First-principles data

PBEsol run on Cu3VSe4 in I-43m finished: volume = 16.7 Å³/atom
AM05 run on TaPt2Al in P4/mmm, No. 123 finished: volume = 15.0 Å³/atom
PET-OMAD-S (machine-learned potential) run on Ti in P6/mmm, No. 191, +0.5% uniaxial strain along [1-100] finished: volume = 16.5 Å³/atom; vs expt.: unstrained Ti (P63/mmc): volume = 17.66 Å³/atom (diffraction)
MACE-MPA-0 (machine-learned potential) run on L11 PtCu in R-3m finished: volume = 14.0 Å³/atom